With PBE, we obtain for Ga3Li (space group Pm-3m) (-1.6% biaxial strain in the (111) plane) a volume of 16.7 Å³ per atom.
With SevenNet-l3i5 (machine-learned potential), we obtain for AuIn3 (space group I4/mmm) a volume of 24.5 Å³ per atom.
Calculations on W2MoReS8 (space group P3m1, trigonal) with PBE+D3(BJ) yield a volume of 17.2 Å³ per atom.
Experiment gives KMgSb (P4/nmm) a volume of 31.65 Å³/atom (diffraction). Calculations on KMgSb (space group P4/nmm, tetragonal) with rSCAN yield a volume of 32.0 Å³ per atom.
Calculations on Ca7MnRh2O12 (space group R32, rhombohedral) with PBE+U yield a volume of 12.6 Å³ per atom.
Calculations on alpha-Ge3N4 (+2% uniaxial strain along [0001]) with PET-OMat-S+D3(BJ) (machine-learned potential) yield a volume of 12.7 Å³ per atom.
With PBE, we obtain for Cd4SbB3O10 (space group Cm, monoclinic) a volume of 12.8 Å³ per atom.
Experimentally, GeBr4 (P21/c) has a volume of 34.68 Å³/atom (93 K, diffraction). With rev-vdW-DF2, we obtain for GeBr4 (space group P-43m, cubic) a volume of 35.1 Å³ per atom.
Calculations on Ta5Ti2Ru7 (space group P4/mmm) (-0.75% biaxial strain in the (001) plane) with PET-OMat-S (machine-learned potential) yield a volume of 15.5 Å³ per atom.
Experimentally, LiNbS2 (P63/mmc) has a volume of 15.49 Å³/atom (diffraction). Calculations on 2H-LiNbS2 with PBEsol yield a volume of 15.4 Å³ per atom.
Calculations on HfVS4 (space group I-4m2, tetragonal) (at 5 GPa) with MACE-MPA-0 (machine-learned potential) yield a volume of 18.7 Å³ per atom.
Calculations on Nb4VC2N3 (space group P-6m2, hexagonal) (-2.25% uniaxial strain along [11-20]) with PET-MAD-S 1.6 (machine-learned potential) yield a volume of 10.6 Å³ per atom.
Calculations on ordered PbZr0.5Ti0.5O3 (space group Fm-3m, cubic) with revPBE yield a volume of 13.8 Å³ per atom.
With SevenNet-l3i5 (machine-learned potential), we obtain for Bi2Se (space group P-3m1, trigonal) (-2.4% biaxial strain in the (10-10) plane) a volume of 31.7 Å³ per atom.
With EAM (force field), we obtain for Cu3Co2Ni (space group P4/mmm, tetragonal) a volume of 11.4 Å³ per atom.
With SevenNet-0 (machine-learned potential), we obtain for GaAlNP (space group Pmm2, orthorhombic) a volume of 15.7 Å³ per atom.
Calculations on CoZnTe2 (space group P3m1, trigonal) (-0.75% biaxial strain in the (11-20) plane) with MACE-MPA-0 (machine-learned potential) yield a volume of 26.6 Å³ per atom.
With PET-MAD-S 1.6 (machine-learned potential), we obtain for Au3In3N2As2 (space group P4mm, tetragonal) a volume of 19.8 Å³ per atom.
With PET-MAD-S 1.6+D3(BJ) (machine-learned potential), we obtain for ordered RuGe0.75Sn0.25 (space group R3, rhombohedral) a volume of 14.9 Å³ per atom.
Calculations on BiAl3O6 (space group R3, rhombohedral) with PBE yield a volume of 10.3 Å³ per atom.
Experiment gives PdGe (Pnma) a volume of 15.75 Å³/atom (diffraction). Calculations on orthorhombic PdGe with RPBE yield a volume of 17.0 Å³ per atom.
With PET-OMAD-S (machine-learned potential), we obtain for In2CH2 (space group I-4m2, tetragonal) a volume of 18.1 Å³ per atom.
With PBEsol, we obtain for TiMnS4 (space group P21/c, monoclinic) a volume of 15.6 Å³ per atom.
Experiment gives Mo3Ga (Pm-3n) a volume of 15.06 Å³/atom (65 K, diffraction). With PBEsol, we obtain for A15 Mo3Ga a volume of 14.8 Å³ per atom.
With PBE+D3(BJ), we obtain for ordered MoTe0.5S1.5 (space group Cm, monoclinic) (+3% uniaxial strain along [001]) a volume of 19.3 Å³ per atom.
With PBEsol, we obtain for Ir3Co (space group Cmmm) (+0.75% biaxial strain in the (001) plane) a volume of 13.4 Å³ per atom.
With PET-OMAD-S (machine-learned potential), we obtain for Na2CaSnO4 (space group C2/m, monoclinic) (-1.6% biaxial strain in the (010) plane) a volume of 12.4 Å³ per atom.
Experimentally, unstrained BAs (F-43m) has a volume of 13.63 Å³/atom (diffraction). Calculations on BAs (space group P63/mmc, hexagonal) (+1.5% uniaxial strain along [11-20]) with GFN1-xTB (tight binding) yield a volume of 17.3 Å³ per atom.
With GFN1-xTB (tight binding), we obtain for ordered Si0.5Sn0.5 (space group Fm-3m, cubic) (-0.75% biaxial strain in the (001) plane) a volume of 19.3 Å³ per atom.
Calculations on Ir7GeSi (space group P3m1, trigonal) with MACE-MPA-0 (machine-learned potential) yield a volume of 15.0 Å³ per atom.
With SevenNet-l3i5 (machine-learned potential), we obtain for Re2AlB2 (space group Cmmm, orthorhombic) a volume of 11.1 Å³ per atom.
Calculations on ordered InP0.5As0.5 (space group Ama2, orthorhombic) with GFN1-xTB (tight binding) yield a volume of 27.2 Å³ per atom.